Calculated properties

Sn substituting for Al in AgAlSiO4 (I-4) (1 in 5) was studied in DFT-HSE06, where its calculated largest energy gap near the Fermi level equals 2.352 eV, its calculated electronic gap between occupied and empty levels equals 0.420 eV, its total magnetic moment per cell equals 1 μ_B and its largest atomic spin magnetic moment equals 0.270 μ_B.

The Sc_Ti defect in magnesium dititanate (C2/c, monoclinic) (substitution level 1/12) was studied in DFT-HSE06, where its calculated largest energy gap near the Fermi level equals 2.446 eV, its calculated electronic gap between occupied and empty levels equals 1.895 eV, its total magnetic moment per cell equals 1 μ_B and its largest atomic spin magnetic moment equals 0.518 μ_B. Experiment gives undoped MgTi2O5 (pseudobrookite, Cmcm) a band gap of 3.4 eV.

Within DFT (LDA), Rb2Cd2OSe2 (C2/m, monoclinic) is found to have a calculated largest energy gap near the Fermi level of 1.121 eV and a calculated electronic gap between occupied and empty levels of 1.121 eV.

Within SOGGA11-X, BaH2Sn2O4 (P21/m) is found to have a calculated largest energy gap near the Fermi level of 4.408 eV and a calculated electronic gap between occupied and empty levels of 4.408 eV.

Al substituting for Si in Mg2SiO4 (Fddd) (1 in 4) was studied in HSEsol, where its calculated largest energy gap near the Fermi level equals 4.913 eV, its calculated electronic gap between occupied and empty levels equals 0.267 eV, its total magnetic moment per cell equals 1 μ_B and its largest atomic spin magnetic moment equals 0.197 μ_B. Experimentally, undoped Mg2SiO4 (forsterite, Pnma) has a band gap of 8.7 eV (300 K, normal-incidence specular reflectance).

Within DFT-HSE06, the Te_Al defect in chalcopyrite copper aluminum diselenide (I-42d, tetragonal) (dopant: Te, 10%) (remark: doubtful) is found to have a calculated largest energy gap near the Fermi level of 0.909 eV. In the lab, undoped CuAlSe2 (chalcopyrite, I-42d) shows a band gap of 2.7 eV (298 K).

Within DD-r²SCANH, the Se_S defect (site 2 of 3) in Sr2SiS4 (P21/m, monoclinic) (substitution level 1/16) is found to have a calculated largest energy gap near the Fermi level of 4.702 eV and a calculated electronic gap between occupied and empty levels of 4.702 eV. Measurements on undoped Sr2SiS4 (monoclinic P21/m) find a band gap of 4.35 eV (powder, diffuse reflectance).

Within DFT-r2SCAN, Cr substituting for Fe in H4FeO2Br2 (C2/m) (1 in 5) (remark: doubtful: the run may have ended in a false, metastable or unconverged electronic or spin state) is found to have a calculated largest energy gap near the Fermi level of 0.557 eV and a calculated electronic gap between occupied and empty levels of 0.026 eV.